First-principles data

At the r2SCAN+D3(BJ) level, the Cl_Te defect (site 3 of 3) in monoclinic gallium telluride (1 out of 18) (remark: doubtful) shows a substitution energy of 0.51 eV. According to r²SCAN, Mg6PtGa2 (P-62m) (remark: doubtful) has a density of states within about 0.2 eV of the Fermi level of 0.321 states/eV per atom. At the r²SCAN level, rhombohedral AgSn2Sb (R-3m) shows a density of states within about 0.4 eV of the Fermi level of 0.427 states/eV per atom. At the SevenNet-0 (machine-learned potential) level, orthorhombic Cu3AsSe4 (Pmn21) shows a formation energy of -0.15 eV per atom. Measurements on Cu3AsSe4 (I-42m) find a formation enthalpy of -146.3 kJ/mol (powder, 298 K, EMF). According to EAM (force field), monoclinic Ag5CuAu (P2/m) has a shear modulus (Hill average) of 33.69 GPa, a Young's modulus (Hill average) of 91.89 GPa, a highest zone-centre vibration of the computed cell of 187.1 cm⁻¹, an energy of mixing from Ag5Cu2 and Ag5Au2 in the R-3m structure of -32.83 meV/atom, a Poisson's ratio (Hill average) of 0.364 and a longitudinal speed of sound in a polycrystal of 3.687 km/s. At the PBEsol+DMFT level, a (100) film of Zr2Ni2Sb (about 10 Å thick (on the ordered crystal's own axes), with Cu for the outermost Ni) shows a largest lasting moment of a d shell in the paramagnet of 0.035 μB, a largest instantaneous moment of a d shell of 1.033 μB and a mass enhancement of the quasiparticles of 1.046. According to GGA-PBEsol, the neutral V_Ba defect (site 1 of 2) in trigonal LiBa3Nb2O9 (P-3m1) (relative to the pure elements, supercell of 45 atoms) has a formation energy of 9.53 eV. According to HSEsol, a (100) film of YPdAs (roughly 14 angstroms thick, using the ordered phase's crystallographic axes) has a calculated band gap of 0.00 eV. At the r²SCAN level, the neutral V_Sr defect in tetragonal SrMg6Ga2 (P4/mmm) (relative to the pure elements, supercell of 36 atoms) shows a formation energy of 3.31 eV. According to LDA, a (101) film of Pd2AgCu3 (roughly 8 Å in thickness, a {310} face of the cubic parent, outermost copper substituted with nickel) has a work function of 4.77 eV. At the r²SCAN level, the (100) face of orthorhombic AuCu5 (Cmmm) (film 11.0 angstroms in thickness) shows a work function of 4.68 eV. According to GGA-PBEsol, tetragonal RbMgAgTe2 (I-4m2) has a volume of 30.8 Å³ per atom. According to GGA-PBEsol, the (010) face of monoclinic Ba3CuIn (C2/m) (film 8.6 angstroms in thickness) has a density of states within about 0.2 eV of the Fermi level of 1.150 states/eV per atom. According to TM, the (100) face of tetragonal Ti2PdNi2 (P4/mbm) (film 10.1 angstroms in thickness) has a calculated band gap of 0.00 eV. According to r²SCAN, the (111) face of cubic Mg6Bi2N (Fm-3m) (film 15.6 angstroms in thickness) has a work function of 3.41 eV. At the GGA-PBEsol level, BaIrAs2 (Cmcm) shows a bulk modulus of 86 GPa. According to GGA-PBEsol, La2Y2O (P4/mmm) has a density of states within about 0.4 eV of the Fermi level of 0.989 states/eV per atom. At the MEAM (force field) level, the (100) face of tetragonal FeCo8 (I4/mmm) (film 7.4 angstroms in thickness) shows a surface energy of 2.18 J/m². At the rVV10 level, the (001) face of tetragonal Ni4Al (I4/m) (film 7.1 angstroms in thickness) shows a work function of 5.01 eV. At the HSE level, two-layer pseudowollastonite (calcium metasilicate) (C2/c) shows a calculated widest gap near the Fermi level of 6.522 eV and a calculated gap between filled and empty levels of 6.522 eV. According to PET-OMat-S (machine-learned potential), tetragonal Hf3TaFe4 (P4/mmm) has a formation energy of -0.29 eV per atom. According to r²SCAN, the (100) surface of Fe2Al (I4/mmm) (7.2 Å film) has a net magnetic moment of 1.73 μB per atom. At the r²SCAN level, the (101) face of tetragonal Hf5PtZn4 (P4/mmm) (film 9.7 angstroms in thickness) shows a mean distance to the nearest neighbour of 2.770 Å, a distance between the film's outermost nuclei of 9.399 Å and a shortest distance between two atoms of 2.688 Å. At the r²SCAN level, O substituting for N in Zr8C5N3 (R-3m) (1 in 6) shows a density of states within about 0.4 eV of the Fermi level of 0.234 states/eV per atom. According to GGA-PBEsol, a (110) film of TiMnIrZn (ca. 8 Å thick, outermost titanium exchanged for tantalum) has a density of states within about 0.2 eV of the Fermi level of 0.756 states/eV per atom, a spin polarisation near the Fermi level of -56.27 % and a largest spin moment on one atom of 3.252 μB. According to SOGGA, the P_S defect in cubic CaPd3S4 (Pm-3n) (1 out of 16) (remark: doubtful: the moment doesn't fit the electron count, so bands are partly filled on this k-mesh) has a net spin moment of the cell of 0.778 μB and a largest spin moment on one atom of 0.207 μB. According to HSE, the (110) face of orthorhombic Zr2Co2Sn (Cmmm) (film 7.4 angstroms in thickness) has a work function of 3.46 eV. At the GGA-PBEsol level, orthorhombic vanadium dioxide (Cmcm) shows a volume of 11.5 Å³ per atom. Experiment gives VO2 (P21/c) a volume of 9.84 Å³/atom (diffraction). At the PET-MAD-S 1.6 (machine-learned potential) level, the neutral B_i defect in Hf3C2Sn MAX phase (relative to the pure elements, supercell of 36 atoms) shows a formation energy of 1.94 eV. At the GGA-PBEsol level, orthorhombic Si3CGe2 (C2221) shows a calculated gap between filled and empty levels of 0.133 eV. At the GAM level, the Se_I defect (site 1 of 2) in triclinic CuFeBr2I2 (P1) (1 out of 8) shows a net spin moment of the cell of 0.998 μB and a largest spin moment on one atom of 3.604 μB. According to r²SCAN, the Au_Cu defect in trigonal CoNiCuAl2 (P3m1) (1 out of 6) has a density of states within about 0.4 eV of the Fermi level of 0.577 states/eV per atom.